{"compound": "TiRu3P2", "space_group": "Pmc2_1, orthorhombic", "method": "DFT-PBEsol", "bulk modulus [GPa]": 256}
{"compound": "CsAgPSe3", "space_group": "P2_1/c, monoclinic", "method": "DFT-HSE06", "calculated width of the largest electronic gap close to EF [eV]": 2.481, "calculated occupied-unoccupied gap [eV]": 2.481, "expt.": "band gap = 2.55 eV (powder, 295 K, diffuse reflectance)"}
{"compound": "Ni2AgCuAl6", "space_group": "P3m1", "method": "DFT-PBEsol", "cell volume per atom [A^3/atom]": 15}
{"compound": "MgScAlO4", "space_group": "Imma, orthorhombic", "system": "F_i× defect, 28-atom cell, chemical potentials of the pure elements", "method": "vdW-DF-cx", "remark": "doubtful: it includes the strain energy of another functional's geometry", "energy of formation [eV]": 0.8}
{"compound": "KRuPb2O6", "space_group": "P2_1/c, monoclinic", "method": "DFT-PBEsol", "cell volume per atom [A^3/atom]": 15}
{"compound": "Li3IrO4", "space_group": "P-1, triclinic", "system": "Vac_Li× defect (site 1 of 2), 32-atom simulation cell", "method": "DFT-PBEsol", "calculated occupied-unoccupied gap [eV]": 0.000}
{"compound": "GaB2As2Sb", "space_group": "Imm2", "method": "DFT-PBEsol", "remark": "without LO-TO splitting", "highest Γ-point phonon frequency [cm-1]": 637}
{"compound": "TiAlCu6", "space_group": "Pmm2", "method": "DFT (LDA)", "remark": "doubtful: it includes the strain energy of another functional's geometry", "ΔH_mix relative to TiCu3 (Pmmn) and AlCu3 (Pmmn) [meV atom⁻¹]": 25.22}
{"compound": "Tl2MnSiSe4(100) slab", "space_group": "I-42m, tetragonal", "system": "slab thickness = 4.0 Å", "method": "DFT-HSE06", "remark": "not the ground state", "calculated bandgap energy [eV]": 1.0}
{"compound": "CsCNSe", "space_group": "Pnma, orthorhombic", "method": "MACE-MPA-0 (machine-learned potential)", "cell volume per atom [A^3/atom]": 31}
{"compound": "GdCoPb2Si", "space_group": "Fmm2, orthorhombic", "method": "PET-OMat-S (machine-learned potential)", "ΘD (elastic) [K]": 187.1}
{"compound": "HfZrMn2Rh2Ge2", "space_group": "P-4m2", "method": "DFT-r2SCAN", "ΔH_mix relative to ZrMnRhGe (F-43m) and HfMnRhGe (F-43m) [meV atom⁻¹]": -0.329}
{"compound": "ScMnCo2C", "space_group": "P4/mmm", "method": "DFT-r2SCAN", "remark": "doubtful", "cell volume per atom [A^3/atom]": 12}
{"compound": "SrCa3Ge2S8", "space_group": "C2", "method": "DFT-HSE06", "E_form [eV atom⁻¹]": -1.5}
{"compound": "MgPb2Sn2Se5", "space_group": "Imm2, orthorhombic", "system": "Se_Pb× defect (site 2 of 2), 30-atom cell, chemical potentials of the pure elements", "method": "DFT-PBEsol", "energy of formation [eV]": 2.0}
{"compound": "SrSb2", "space_group": "P2_1/m, monoclinic", "method": "OFR2", "remark": "doubtful: it includes the strain energy of another functional's geometry", "E_form [eV atom⁻¹]": -0.7}
{"compound": "Sc3TaNb2C6(010) slab", "space_group": "C2/m, monoclinic", "system": "slab thickness = 9.5 Å", "method": "DFT-r2SCAN", "work function [eV]": 3.4}
{"compound": "La3RhAl3Sn2", "space_group": "P31m, trigonal", "system": "In_Sn defect, substituted fraction x = 1/6", "method": "DFT-r2SCAN", "substitutional energy [eV]": 0.5}
{"compound": "K2MgCoH6(11-20) slab", "space_group": "P-3m1, trigonal", "system": "slab thickness = 11.5 Å", "method": "DFT-HSE06", "electronic density of states near the Fermi level (within about 0.2 eV) [states/eV per atom]": 0.252}
{"compound": "stibnite Sb2S3", "system": "sheet, 2-layer slab", "method": "r2SCAN+D3(BJ)", "mean nearest-neighbor separation [Å]": 2.498, "thickness between the outermost atoms [Å]": 10.48, "mean spacing of neighbouring layers [Å]": 5.759}
{"compound": "Al3PAsSb", "space_group": "C222_1, orthorhombic", "system": "Sn_Al defect (next to 2 P and 2 Sb), substituted fraction x = 1/12", "method": "DFT-PBEsol", "substitutional energy [eV]": 1.3}
{"compound": "Co2Ni2GeSi3", "space_group": "Pm, monoclinic", "system": "Fe_Co defect (10-fold site), substituted fraction x = 1/8", "method": "DFT-PBEsol", "electronic density of states near the Fermi level (within about 0.4 eV) [states/eV per atom]": 0.381, "spin polarisation in the vicinity of the Fermi level [%]": -4.07, "total magnetic moment per cell [μ_B]": 0.751, "maximum spin magnetic moment on a single atom [μ_B]": 0.540}
{"compound": "RuNi4Al5(110) slab", "space_group": "P4/mmm, tetragonal", "system": "slab thickness = 6.2 Å", "method": "DFT-PBEsol", "γ_surf [J/m^2]": 1.9}
{"compound": "beta-Ba2TiO4", "system": "Ga_Ti defect, substituted fraction x = 1/4", "method": "DFT-PBEsol", "total magnetic moment per cell [μ_B]": 1, "maximum spin magnetic moment on a single atom [μ_B]": 0.499}
{"compound": "Ba2CaPbTi4O12", "space_group": "Fmm2, orthorhombic", "method": "r2SCAN+rVV10", "E_form [eV atom⁻¹]": -3.3}
{"compound": "RhNi5In3Sn3", "space_group": "Pmm2, orthorhombic", "system": "Sb_Sn defect (next to 3 In, 4 Ni and 2 Rh), substituted fraction x = 1/6", "method": "PET-OMAD-S (machine-learned potential)", "substitutional energy [eV]": 0.3}
{"compound": "Na4In4AsP3", "space_group": "P1, triclinic", "method": "DFT-r2SCAN", "cell volume per atom [A^3/atom]": 26}
{"compound": "La2Pd2Te", "space_group": "P4/mbm, tetragonal", "method": "MACE-MPA-0 (machine-learned potential)", "G_VRH [GPa]": 16.07, "Hill-averaged Young's modulus [GPa]": 44.08, "elastic stiffness c11 [GPa]": 75.98, "elastic stiffness c12 [GPa]": 50.53, "elastic stiffness c13 [GPa]": 40.64, "elastic stiffness c33 [GPa]": 100.2}
{"compound": "Pt2CuS4", "space_group": "P-1, triclinic", "system": "Te_S defect (next to 2 Cu and 2 Pt), substituted fraction x = 1/24", "method": "DFT-HSE06", "substitutional energy [eV]": 0.4}
{"compound": "Li2CaMgCl6", "space_group": "R3, rhombohedral", "system": "Cu_Ca defect, substituted fraction x = 1/4", "method": "DFT-PBEsol", "substitutional energy [eV]": 6.5}
{"compound": "ZrW2Te6", "space_group": "P-31m, trigonal", "method": "DFT-HSE06", "calculated bandgap energy [eV]": 0.0}
{"compound": "CdZn4SeTe4", "space_group": "Imm2, orthorhombic", "method": "DFT-PBEsol", "electron effective mass m* [m_0]": 0.08}